Simulation summary

hexagonal AlGaIr2Zr2 (space group P-6m2)
functional: HSE06
density of states within about 0.2 eV of the Fermi level: 0.407 states/eV per atom

TiGeSe (space group P4/nmm)
functional: PBEsol
volume: 17 Å³/atom

Zr2La2O7 pyrochlore, +2% biaxial strain parallel to (001)
functional: r²SCAN
mean electron mass: 1.04 m_e

LaYFe2CSi2 (space group Cm), +1.2% uniaxial strain along [010]
functional: HSE03
volume: 16 Å³/atom

hexagonal VHf6Sb2 (space group P-62m), shear strain of +3.6% between the [1-100] and [0001] directions
functional: MACE-MPA-0 (machine-learned potential)
energy relative to the unstrained cell: 6.044 meV/atom
shear stress: 2.530 GPa

rhombohedral ErAgS2 (space group R-3m)
functional: CHGNet 0.3.0 (machine-learned potential)
volume: 21 Å³/atom

Ag3CrH6 (space group C2/m)
functional: HSEsol
hole mass (harmonic mean over directions): 0.311 m_e
largest spin moment on one atom: 3.013 μB

rhombohedral FeI3 (space group R-3)
functional: HSE06
remark: doubtful: it includes the strain energy of another functional's geometry
energy of formation: -0.5 eV/atom

orthorhombic In2SnGeP4 (space group Fmm2), +1.5% biaxial strain parallel to (001)
functional: PBEsol
volume: 23 Å³/atom

Rn (space group Fm-3m), started as R-3m
functional: r²SCAN+rVV10
volume: 63 Å³/atom

Al5B2P2As5 (space group R3m), +2% biaxial strain in the (0001) plane
functional: r²SCAN
mean electron mass: 0.27 m_e

cubic Ir2ZnGe (space group Fm-3m)
functional: PBEsol
energy of formation: -0.2 eV/atom

orthorhombic MnHf2CrZr2 (space group Cmcm)
functional: r²SCAN
remark: without LO-TO splitting
top optical phonon: 277 cm-1

tetragonal AuRuMn2Sb2 (space group P-4m2), uniaxial strain ∥ [110]: +3%
functional: rMS-RPBEl
volume: 20 Å³/atom

rhombohedral Au2CoIrSc4 (space group R-3m)
functional: PBEsol
calculated band gap: 0.0 eV

tetragonal Ga2AgIr4Fe (space group P4/mmm)
functional: SCAN+rVV10
remark: doubtful: it includes the strain energy of another functional's geometry
energy of formation: -0.1 eV/atom

tetragonal PtPdYb2Sb2 (space group P-4m2)
functional: r²SCAN
calculated band gap: 0.0 eV

monoclinic C4MnNSe5 (space group C2/c)
functional: r²SCAN+D3(BJ)
volume: 25 Å³/atom

tetragonal ordered Zr2Zn0.5Cd0.5 (space group P4/nmm)
functional: mBEEF
remark: doubtful: it includes the strain energy of another functional's geometry
energy of formation: -0.2 eV/atom

monoclinic PdTa3Si3 (space group C2/m)
functional: r²SCAN
volume: 15 Å³/atom

trigonal SnCdS (space group P3m1)
functional: CHGNet 0.3.0 (machine-learned potential)
volume: 24 Å³/atom

monoclinic AgPt3Hf4 (space group Pm)
functional: SevenNet-0 (machine-learned potential)
lowest optical phonon at the zone centre (negative if imaginary): 36.02 cm⁻¹

rhombohedral FePt (space group R-3m)
functional: SevenNet-l3i5 (machine-learned potential)
volume: 14 Å³/atom
measured: FePt (P4/mmm): volume 13.80 Å³/atom (diffraction)

trigonal SnSeO (space group P31)
functional: r²SCAN
volume: 25 Å³/atom